Simulation summary

We ran r²SCAN+D3(BJ) on I4Br3F [#44] and found that its mass density is 4.440 g cm⁻³, its average nearest-neighbor distance is 2.506 Å, its unit-cell parameter a is 7.142 Å, its lattice parameter b is 16.95 Å, its cell parameter along the c axis is 4.736 Å and its average distance from Br to its 2 nearest neighbors is 2.691 Å.
When Sr2BeSb2 [#36] is calculated with r2SCAN meta-GGA, the mass density is 4.429 g cm⁻³, the average nearest-neighbor distance is 2.799 Å, the unit-cell parameter a is 4.408 Å, the lattice parameter b is 18.46 Å, the cell parameter along the c axis is 7.884 Å and the mean distance between the Sb site and its first-shell neighbors is 2.498 Å.
We ran r2SCAN meta-GGA on TiV2TaSi4 [#25] and found that its mass density is 6.500 g cm⁻³, its average nearest-neighbor distance is 2.551 Å, its unit-cell parameter a is 2.947 Å, its lattice parameter b is 7.996 Å, its cell parameter along the c axis is 4.803 Å and its average V-site bond length (6 nearest neighbors) is 2.519 Å.
When niobium oxydiiodide [#5] is calculated with r²SCAN+D3(BJ), the mass density is 5.519 g cm⁻³, the average nearest-neighbor distance is 2.332 Å, the unit-cell parameter a is 15.40 Å, the lattice parameter b is 3.903 Å, the cell parameter along the c axis is 7.530 Å and the ∠(a, c) of the conventional cell is 105.4 deg. As measured, it has a = 15.113, b = 3.939, c = 7.528 Å (single crystal, 296 K, single-crystal X-ray diffraction, on the paper's own axes).
We ran DFT (PBEsol) on PbSbO2F [P21/m] and found that its mass density is 6.978 g cm⁻³, its average nearest-neighbor distance is 2.146 Å, its unit-cell parameter a is 5.972 Å, its lattice parameter b is 4.168 Å, its ∠(a, c) of the conventional cell is 90.24 deg and its average Sb-site bond length (4 nearest neighbors) is 2.101 Å.
When defect stannite zinc selenogallate is calculated with DFT (PBEsol), the mass density is 5.301 g cm⁻³, the average nearest-neighbor distance is 2.431 Å, the unit-cell parameter a is 5.422 Å, the cell parameter along the c axis is 11.10 Å and the average Ga-site bond length (4 nearest neighbors) is 2.429 Å. Experimentally, ZnGa2Se4 (phase not stated) has a density of 5.21 g/cm³ (structure assignment uncertain).
We ran r²SCAN+rVV10 on SnGeMoSiO6 [R3] and found that its mass density is 4.903 g cm⁻³, its average nearest-neighbor distance is 1.864 Å, its unit-cell parameter a is 4.955 Å, its cell parameter along the c axis is 19.66 Å, its average distance from Sn to its 3 nearest neighbors is 2.158 Å and its average distance from Ge to its 3 nearest neighbors is 1.953 Å.
When TiMnAlGa [I4/mmm] is calculated with DFT (PBEsol), the mass density is 5.904 g cm⁻³, the average nearest-neighbor distance is 2.623 Å, the unit-cell parameter a is 3.880 Å, the cell parameter along the c axis is 14.91 Å, the average distance from Al to its 12 nearest neighbors is 2.710 Å and the average distance from Ga to its 12 nearest neighbors is 2.709 Å.
When ordered SrZn0.5Cd1.5AlSi [#5] is calculated with r2SCAN meta-GGA, the mass density is 5.117 g cm⁻³, the average nearest-neighbor distance is 2.739 Å, the unit-cell parameter a is 6.305 Å, the lattice parameter b is 11.24 Å, the cell parameter along the c axis is 6.301 Å and the ∠(a, c) of the conventional cell is 90.04 deg.
We ran r2SCAN meta-GGA on In2Al4P5As [P3m1] and found that its mass density is 3.477 g cm⁻³, its average nearest-neighbor distance is 2.399 Å, its unit-cell parameter a is 3.995 Å, its cell parameter along the c axis is 19.60 Å and its average In-site bond length (4 nearest neighbors) is 2.524 Å.
When Mn3CrRu4 [#229] is calculated with DFT (PBEsol), the mass density is 10.10 g cm⁻³, the average nearest-neighbor distance is 2.550 Å, the unit-cell parameter a is 5.889 Å and the average Mn-site bond length (8 nearest neighbors) is 2.550 Å.
When iron trialuminide [#136] is calculated with r2SCAN meta-GGA, the mass density is 3.725 g cm⁻³, the average nearest-neighbor distance is 2.351 Å, the unit-cell parameter a is 6.239 Å, the cell parameter along the c axis is 6.266 Å and the mean distance between the Al site and its first-shell neighbors is 2.398 Å. As measured, FeAl3 (monoclinic, C2/m) has a density of 3.95 g/cm³.
When ordered La3CuSi0.5Ge0.5Se7 [#143] is calculated with HSE06 hybrid DFT, the mass density is 5.842 g cm⁻³, the average nearest-neighbor distance is 2.508 Å, the unit-cell parameter a is 10.77 Å, the cell parameter along the c axis is 6.132 Å, the average distance from Si to its 4 nearest neighbors is 2.275 Å and the average distance from Ge to its 4 nearest neighbors is 2.356 Å.
We ran r²SCAN+D3(BJ) on H2InBr5 [#1] and found that its mass density is 3.746 g cm⁻³, its average nearest-neighbor distance is 1.919 Å, its unit-cell parameter a is 5.429 Å, its lattice parameter b is 6.903 Å, its cell parameter along the c axis is 7.097 Å and its avg. NN distance (Br) is 1.956 Å.
When Ga7P6As [#160] is calculated with r2SCAN meta-GGA, the mass density is 4.313 g cm⁻³, the average nearest-neighbor distance is 2.365 Å, the unit-cell parameter a is 3.876 Å, the cell parameter along the c axis is 66.47 Å and the average Ga-site bond length (4 nearest neighbors) is 2.374 Å.
We ran HSE06 hybrid DFT on Ba2SrMn2O8 [#166] and found that its mass density is 5.071 g cm⁻³, its average nearest-neighbor distance is 1.877 Å, its unit-cell parameter a is 5.686 Å, its cell parameter along the c axis is 21.06 Å, its average distance from Ba to its 6 nearest neighbors is 2.816 Å and its average distance from Sr to its 6 nearest neighbors is 2.654 Å.
We ran DFT (PBEsol) on ordered Ag2GeSTe1.5Se0.5 [#1] and found that its mass density is 5.847 g cm⁻³, its average nearest-neighbor distance is 2.436 Å, its unit-cell parameter a is 6.761 Å, its lattice parameter b is 7.243 Å, its cell parameter along the c axis is 7.322 Å and its average Ge-site bond length (4 nearest neighbors) is 2.436 Å.
We ran r2SCAN meta-GGA on CsN2 [I4/mmm] and found that its mass density is 3.447 g cm⁻³, its average nearest-neighbor distance is 1.794 Å, its unit-cell parameter a is 4.608 Å, its cell parameter along the c axis is 7.300 Å and its mean distance between the N site and its first-shell neighbors is 1.155 Å.
When AgPd3Al3 [#44] is calculated with r2SCAN meta-GGA, the mass density is 7.994 g cm⁻³, the average nearest-neighbor distance is 2.583 Å, the unit-cell parameter a is 2.983 Å, the lattice parameter b is 3.548 Å, the cell parameter along the c axis is 19.95 Å and the average distance from Ag to its 12 nearest neighbors is 2.880 Å.
We ran r2SCAN meta-GGA on PtRhSi [#216] and found that its mass density is 12.20 g cm⁻³, its average nearest-neighbor distance is 2.434 Å, its unit-cell parameter a is 5.620 Å and its average Rh-site bond length (4 nearest neighbors) is 2.434 Å.
We ran r2SCAN meta-GGA on GaBiTeSe [#8] and found that its mass density is 6.934 g cm⁻³, its average nearest-neighbor distance is 2.907 Å, its unit-cell parameter a is 7.469 Å, its lattice parameter b is 13.07 Å, its cell parameter along the c axis is 7.557 Å and its ∠(a, c) of the conventional cell is 109.1 deg.
We ran r2SCAN meta-GGA on ordered ZnS0.4Se0.6 [#166] and found that its mass density is 5.878 g cm⁻³, its average nearest-neighbor distance is 2.596 Å, its unit-cell parameter a is 3.684 Å, its cell parameter along the c axis is 45.28 Å and its average Zn-site bond length (6 nearest neighbors) is 2.609 Å.
We ran HSE06 hybrid DFT on Mg4CoNiO6 [#12] and found that its mass density is 4.626 g cm⁻³, its average nearest-neighbor distance is 2.093 Å, its unit-cell parameter a is 15.40 Å, its lattice parameter b is 2.978 Å, its cell parameter along the c axis is 5.162 Å and its ∠(a, c) of the conventional cell is 109.5 deg.
When BeTe [R-3m] is calculated with r²SCAN+D3(BJ), the mass density is 4.844 g cm⁻³, the average nearest-neighbor distance is 2.450 Å, the unit-cell parameter a is 3.948 Å and the average Be-site bond length (4 nearest neighbors) is 2.466 Å. Experiment gives BeTe (zincblende, F-43m) a density of 5.09 g/cm³ (calculated density).
When Ti3W [Immm] is calculated with r2SCAN meta-GGA, the mass density is 8.129 g cm⁻³, the average nearest-neighbor distance is 2.660 Å, the unit-cell parameter a is 3.213 Å, the lattice parameter b is 4.557 Å, the cell parameter along the c axis is 9.138 Å and the average Ti-site bond length (14 nearest neighbors) is 2.986 Å.
We ran r2SCAN meta-GGA on α2-trititanium aluminide and found that its mass density is 4.276 g cm⁻³, its average nearest-neighbor distance is 2.817 Å, its unit-cell parameter a is 5.748 Å, its cell parameter along the c axis is 4.631 Å and its average Ti-site bond length (14 nearest neighbors) is 3.029 Å. In the lab, it shows a density of 4.2 g/cm³ and a = 5.77, c = 4.62 Å (DO19).
When SnTeS4 [C2/m] is calculated with HSE06+D3, the mass density is 4.292 g cm⁻³, the average nearest-neighbor distance is 2.578 Å, the unit-cell parameter a is 13.75 Å, the lattice parameter b is 3.705 Å, the cell parameter along the c axis is 6.444 Å and the ∠(a, c) of the conventional cell is 118.0 deg.
We ran r2SCAN meta-GGA on ordered Ti4FeZn0.5Cd0.5 [#139] and found that its mass density is 5.960 g cm⁻³, its average nearest-neighbor distance is 2.698 Å, its unit-cell parameter a is 4.180 Å, its cell parameter along the c axis is 21.45 Å, its average distance from Zn to its 12 nearest neighbors is 2.918 Å and its average distance from Cd to its 12 nearest neighbors is 2.918 Å.
When Ti6AuTe2 [#189] is calculated with r2SCAN meta-GGA, the mass density is 7.426 g cm⁻³, the average nearest-neighbor distance is 2.709 Å, the unit-cell parameter a is 7.222 Å, the cell parameter along the c axis is 3.660 Å and the average Au-site bond length (6 nearest neighbors) is 2.581 Å.
When BeBiO3 [R3] is calculated with r2SCAN meta-GGA, the mass density is 7.104 g cm⁻³, the average nearest-neighbor distance is 1.712 Å, the unit-cell parameter a is 5.314 Å, the cell parameter along the c axis is 15.26 Å and the average Be-site bond length (6 nearest neighbors) is 2.254 Å.
When LaSc2InN4 [#123] is calculated with r2SCAN meta-GGA, the mass density is 5.977 g cm⁻³, the average nearest-neighbor distance is 2.393 Å, the unit-cell parameter a is 4.787 Å, the cell parameter along the c axis is 4.846 Å and the average La-site bond length (6 nearest neighbors) is 2.403 Å.
We ran r2SCAN meta-GGA on TiNbC2 [P-6m2] and found that its mass density is 5.417 g cm⁻³, its average nearest-neighbor distance is 2.111 Å, its unit-cell parameter a is 3.657 Å, its cell parameter along the c axis is 4.363 Å and its average Ti-site bond length (5 nearest neighbors) is 2.139 Å.